Calculated properties

Compound & Space group & Case & Theory & Remark & Result & experimental value \\
\hline
LiBeAs & P63mc & neutral Be vacancy, 72-atom cell & r²SCAN & - & calculated width of the largest electronic gap close to EF 1.694 eV; calculated energy separation between the highest filled and lowest empty states 0.000 eV & - \\
ZnTl₂I₄ & P2₁, #4 & neutral I monovacancy (V_I) (site 2 of 4), 28-atom simulation cell & HSE & - & calculated width of the largest electronic gap close to EF 3.173 eV; calculated energy separation between the highest filled and lowest empty states 0.000 eV & - \\
Ca₃SiO & Imma, #74 & Cd on the Ca site (Cd_Ca) (11-fold site), with 4.17% cadmium & HSE & - & calculated width of the largest electronic gap close to EF 0.316 eV; calculated energy separation between the highest filled and lowest empty states 0.316 eV & undoped Ca3SiO (Imma): band gap 0.87 eV (powder, diffuse reflectance) \\
ordered InP₀.₅As₀.₅ & Cc, #9 & neutral In monovacancy (V_In) (site 2 of 4), 32-atom simulation cell & HSE & - & calculated width of the largest electronic gap close to EF 0.786 eV; calculated energy separation between the highest filled and lowest empty states 0.000 eV & - \\
Ca₂Sb₂O₇ & Fd-3m, #227 & Ge on the Sb site (Ge_Sb), 1 out of 8 & HSE & - & calculated width of the largest electronic gap close to EF 1.635 eV; calculated energy separation between the highest filled and lowest empty states 0.000 eV; total spin moment per cell 1 Bohr magnetons; maximum atom-resolved spin moment 0.245 Bohr magnetons & undoped Ca2Sb2O7 (Imma): band gap 3.6 eV (powder) \\
RbI₃ & Pnma, #62 & - & HSE & - & calculated width of the largest electronic gap close to EF 2.707 eV; calculated energy separation between the highest filled and lowest empty states 2.707 eV & - \\
ordered In₀.₅Ga₀.₅As & I-42d, #122 & Ge on the Ga site (Ge_Ga), with 10% germanium & HSE & - & calculated width of the largest electronic gap close to EF 0.601 eV; calculated energy separation between the highest filled and lowest empty states 0.000 eV & In0.5Ga0.5As (alloy): band gap 0.8 eV (polycrystal, 100 K, direct, n = 5e16 to 2.5e18 cm-3, photoconductivity) \\
Ca5MnSe6 & C2/m & Sb substituting for Se (site 2 of 2), 1 in 18 & GGA-PBEsol & - & calculated width of the largest electronic gap close to EF 0.344 eV; calculated energy separation between the highest filled and lowest empty states 0.191 eV & - \\
MgC₂ & P4₂/mnm, #136 & Cl on the Mg site (Cl_Mg), 1 out of 16 & r²SCAN0 & doubtful & calculated width of the largest electronic gap close to EF 2.371 eV & - \\
SnSc₇O₁₂ & P1, #1 & mid pair & HSE & - & calculated width of the largest electronic gap close to EF 2.903 eV; calculated energy separation between the highest filled and lowest empty states 2.475 eV & - \\
ordered In₀.₄Al₀.₆N & R3m, #160 & - & HSE & - & calculated width of the largest electronic gap close to EF 2.118 eV; calculated energy separation between the highest filled and lowest empty states 2.118 eV & - \\
GaNiTlF₆ & P312, #149 & - & LDA & doubtful & calculated width of the largest electronic gap close to EF 1.518 eV & - \\
V₂Ca₃O₈ & C2/m, #12 & Sn on the vanadium site (Sn_V), 1 out of 8 & r²SCAN+D3(BJ) & - & calculated width of the largest electronic gap close to EF 3.062 eV; calculated energy separation between the highest filled and lowest empty states 0.763 eV & undoped V2Ca3O8 (R3c): optical gap 3.55 eV (powder, UV-vis diffuse reflectance onset) \\
orthorhombic TaLaO₄ & - & Co on the Ta site (Co_Ta), 1 out of 4 & r²SCAN & doubtful & calculated width of the largest electronic gap close to EF 1.240 eV & - \\
InSc₆N₇ & R-3, #148 & - & M06-SX & - & calculated width of the largest electronic gap close to EF 1.976 eV; calculated energy separation between the highest filled and lowest empty states 1.976 eV & - \\
Cu₃Li₁₂Se₂Br₁₃ & Cm, #8 & distant dopant pair & PBEsol+D3(BJ) & doubtful: the moment doesn't fit the electron count, so bands are partly filled on this k-mesh & calculated width of the largest electronic gap close to EF 2.136 eV; calculated energy separation between the highest filled and lowest empty states 0.000 eV & - \\